According to DFT-PBEsol, CaAu2In2 in I4/mmm (remark: without LO-TO splitting) has an ω_max(Γ) of 158 cm^-1.
At the DFT-PBEsol level, YZnSn2 in P4/nmm (+0.5% biaxial strain in the (001) plane) (remark: without LO-TO splitting) shows an ω_max(Γ) of 183 cm^-1.
At the MACE-MPA-0 (machine-learned potential) level, Nb5Ga in P2/m (remark: without LO-TO splitting) shows an ω_max(Γ) of 228 cm^-1.
According to SevenNet-l3i5 (machine-learned potential), MoPt in Pmma (remark: without LO-TO splitting) has an ω_max(Γ) of 192 cm^-1.
According to DFT-PBEsol, Hf3N2O3 in Cmcm (remark: without LO-TO splitting) has an ω_max(Γ) of 721 cm^-1.
At the rVV10 level, Hf2ZrSSe5 in Cm (+1% biaxial strain in the (001) plane) (remark: without LO-TO splitting) shows an ω_max(Γ) of 273 cm^-1.
At the GFN1-xTB (tight binding) level, Ge3C in R3m (remark: without LO-TO splitting) shows an ω_max(Γ) of 509 cm^-1.
At the DFT (LDA) level, CdZn3S3Se in R3m (remark: without LO-TO splitting) shows an ω_max(Γ) of 350 cm^-1.
At the DFT-HSE06 level, InAl3N2As2 in P3m1 (at 10 GPa) (remark: without LO-TO splitting) shows an ω_max(Γ) of 757 cm^-1.
At the DFT-PBEsol level, MgCd2ZnSe4 in Pm (at 1 GPa) (remark: without LO-TO splitting) shows an ω_max(Γ) of 283 cm^-1.
According to DFT-HSE06, BaIn2PbO6 in R-3 (remark: without LO-TO splitting) has an ω_max(Γ) of 529 cm^-1.
At the MACE-MPA-0 (machine-learned potential) level, YNi2Al3 in P6/mmm (on the lattice of YPd2Al3) (remark: without LO-TO splitting) shows an ω_max(Γ) of 336 cm^-1.
At the MACE-MPA-0 (machine-learned potential) level, TiAu2 in I4/mmm (+2.4% biaxial strain in the (100) plane) (remark: without LO-TO splitting) shows an ω_max(Γ) of 187 cm^-1.
According to DFT-PBEsol, HfMoSn in I4/mmm (remark: without LO-TO splitting) has an ω_max(Γ) of 236 cm^-1.
According to PET-MAD-S 1.6 (machine-learned potential), Ga2At3 in I41/amd (+1.5% biaxial strain in the (110) plane, other dimensions held) (remark: without LO-TO splitting) has an ω_max(Γ) of 118 cm^-1.
According to DFT-PBEsol, Ca2HfZrAs4 in P2/m (remark: without LO-TO splitting) has an ω_max(Γ) of 241 cm^-1.
According to DFT-r2SCAN, Ga2BP3 in P3m1 (-2.25% biaxial strain in the (0001) plane) (remark: without LO-TO splitting) has an ω_max(Γ) of 729 cm^-1.
At the r²SCAN+D3(BJ)-ATM level, lutetium orthovanadate in Cmcm (remark: without LO-TO splitting) shows an ω_max(Γ) of 949 cm^-1. As measured, LuVO4 (I41/amd) has a highest zone-centre phonon of 899 cm⁻¹ (Raman).
At the DFT-PBEsol level, In4Al2AsSb5 in P3m1 (+2% biaxial strain in the (0001) plane, other dimensions held) (remark: without LO-TO splitting) shows an ω_max(Γ) of 301 cm^-1.
At the DFT-PBEsol level, Ca4BiTe2I in I4/mmm (remark: without LO-TO splitting) shows an ω_max(Γ) of 176 cm^-1.
At the PET-OMAD-S (machine-learned potential) level, MgIr2Ga in P4/mmm (-1.5% biaxial strain in the (100) plane) (remark: without LO-TO splitting) shows an ω_max(Γ) of 381 cm^-1.
According to optPBE-vdW, CaSrSTe in R3m (remark: without LO-TO splitting) has an ω_max(Γ) of 212 cm^-1.
At the DFT-PBEsol level, AgHg2BSe4 in I-4 (+0.8% biaxial strain in the (001) plane) (remark: without LO-TO splitting) shows an ω_max(Γ) of 536 cm^-1.
At the PET-OMAD-S (machine-learned potential) level, Ti6C3N2 in C2/m (remark: without LO-TO splitting) shows an ω_max(Γ) of 748 cm^-1.